We ran r2SCAN meta-GGA on orthorhombic Ba$_4$RhSbO$_8$ (Cmmm) and found that its conduction-band density-of-states effective mass is 2.3 m₀, its CB effective density of states at 300 K is 8.7e+19 cm^-3, its CB1–CB2 separation is 2.12 eV, its effective mass of a hole (m*$_h$) is 3.2 m₀, its m$_h$* (DOS) is 4.5 m₀ and its hole effective density of states (Nv) at 300 K is 2.4e+20 cm^-3. When Na2SnGeO5 (P4/nmm) is calculated with r2SCAN meta-GGA, the calculated lowest direct bandgap including spin-orbit interaction is 2.66 eV. We ran r2SCAN meta-GGA on trigonal La$_2$Pd$_{12}$P$_7$ (P-3) and found that its free-carrier plasma energy without interband screening is 2.79 eV, its minimum unscreened plasma energy over polarizations is 2.21 eV, its lowest volume plasmon energy E$_p$ is 16.03 eV, its plasmonic quality factor −ε$_1$/ε$_2$ at 633 nm is 0.29, its solar absorptance at zero transmittance is 46 % and its VLT (10 nm film) is 36 %. We ran r2SCAN meta-GGA on Ni8B2As (C2/m) and found that its avg. Bader vol. (Ni) is 10.1 Å3, its avg. Bader vol. (B) is 7.3 Å3 and its avg. Bader vol. (As) is 14.5 Å3. When trigonal Ba$_3$Po$_2$Se (P-3m1) is calculated with r2SCAN+rVV10, the avg. Bader vol. (Ba) is 29.9 Å3, the avg. Bader vol. (Po) is 58.6 Å3 and the avg. Bader vol. (Se) is 46.2 Å3. We ran r2SCAN meta-GGA on tetragonal IrPd$_3$Al$_4$ (P4/mmm) and found that its color coordinate L* is 73, its CIELAB a* (+ red, − green) is 8, its b* value is 18 and its chroma C* is 20. We ran r2SCAN+rVV10 on trigonal Ta$_3$Se$_2$S$_4$ (P3m1) and found that its spontaneous magnetization is 0.13 T and its spin polarization at E$_F$ is -41 %. When tetragonal Cs$_2$NpI$_2$Br$_4$ (I4/mmm) is calculated with r2SCAN+U, the ΔE$_{hull}$ is 4 meV/atom and the density is 4.68 g/cm³. We ran r2SCAN meta-GGA on HfAu2Zn8 (Immm) and found that its 400–700 nm absorption cross section per volume of a sphere in water in the small-particle limit is 11 μm²/μm³ and its 700–1350 nm absorption cross section per volume of a sphere in water in the small-particle limit is 3.4 μm²/μm³. We ran r2SCAN meta-GGA on La2Sc (C2/m) and found that its mean atomic volume is 33.9 Å³ per atom. We ran r2SCAN+rVV10 on triclinic C$_{30}$H$_{22}$ (P-1) and found that its electron effective mass m* is 11.00 m₀. When tetragonal CaIrAs (I4$_1$md) is calculated with r2SCAN meta-GGA, the (ρλ)_max (worst transport axis) is 43.2 ×10⁻¹⁶ Ω m². When triclinic Rb$_2$K$_4$AuO (P1) is calculated with r2SCAN meta-GGA, the avg. Bader vol. (Rb) is 46.0 Å3, the avg. Bader vol. (K) is 49.1 Å3, the avg. Bader vol. (Au) is 69.9 Å3 and the avg. Bader vol. (O) is 22.9 Å3. We ran HSE06 hybrid DFT on CaRh3O6 (P21/m) and found that its magnitude of the largest O magnetic moment within atomic spheres is 0.34 μ_B and its magnitude of the largest Rh magnetic moment within atomic spheres is 0.28 μ_B. When K2AuSb (Cmcm) is calculated with r2SCAN+rVV10, the closest Au–Sb contact distance is 2.66 Å and the closest K–Sb contact distance is 3.52 Å. We ran r2SCAN meta-GGA on monoclinic RuP$_4$ (C2/c) and found that its c-axis hole mass m$_h$,c is 0.28 m₀, its hole effective mass along the b axis is 0.88 m₀ and its hole effective mass along a is 1.0 m₀. We ran r2SCAN meta-GGA on tetragonal LaSc$_5$Ir$_4$ (P4/mmm) and found that its PDOS(E$_F$) of lanthanum 5d orbitals per eV per atom of La is 0.93, its PDOS(E$_F$) of lanthanum 4f orbitals per eV per atom of La is 0.12, its PDOS(E$_F$) of scandium 3d orbitals per eV per atom of Sc is 0.19 and its PDOS(E$_F$) of iridium 5d orbitals per eV per atom of Ir is 0.16. We ran r2SCAN+rVV10 on CsPaH2Cl8 (P-1) and found that its mean atomic volume is 26.8 Å³ per atom. We ran r2SCAN+rVV10 on trigonal Y$_3$AsTe$_2$ (P-3m1) (remark: metallic, and in good metals electrons carry most of the heat) and found that its Pugh's ductility index (B/G) is 1.78, its P-wave velocity V$_P$ is 4.55 km s⁻¹, its S-wave velocity V$_S$ is 2.58 km s⁻¹, its mean sound speed is 2.87 km s⁻¹, its Debye temp. is 283 K and its κ$_{min}$ is 0.59 W/m-K. When monoclinic C$_8$H$_8$ClNO$_2$ (P2$_1$) is calculated with r2SCAN+rVV10, the mean atomic volume is 9.8 Å³ per atom. In the lab, it shows a volume of 10.68 Å³/atom (293 K, diffraction). When tetragonal NiRuP (P4/nmm) is calculated with r2SCAN meta-GGA, the plasma frequency ω$_p$ is 4.21 eV, the √⟨v_F²⟩ is 4.64 ×10⁵ m/s, the λ × ρ$_0$ is 13.3 ×10⁻¹⁶ Ω m², the lowest plasma frequency ω$_p$ is 4.14 eV, the ω$_p$,max is 4.25 eV and the electrical resistivity times electron mean free path (ρ·λ) for transport along the best axis is 13.0 ×10⁻¹⁶ Ω m². When tetragonal Pd$_9$ZnAl$_2$ (P4/mmm) is calculated with r2SCAN meta-GGA, the (ρλ)_max (worst transport axis) is 9.79 ×10⁻¹⁶ Ω m². When rhombohedral Ra$_3$Tc$_2$O$_8$ (R-3m) is calculated with r2SCAN meta-GGA, the in-plane (ab) hole effective mass is 7.4 m₀ and the c-axis hole mass m$_h$,c is 18 m₀. We ran r2SCAN+rVV10 on triclinic C$_5$H$_5$AuClNO (P-1) and found that its conduction-band density-of-states effective mass is 6.5 m₀, its CB effective density of states at 300 K is 4.1e+20 cm^-3, its CB1–CB2 separation is 0.18 eV, its effective mass of a hole (m*$_h$) is 9.5 m₀, its m$_h$* (DOS) is 7.4 m₀ and its hole effective density of states (Nv) at 300 K is 5.1e+20 cm^-3.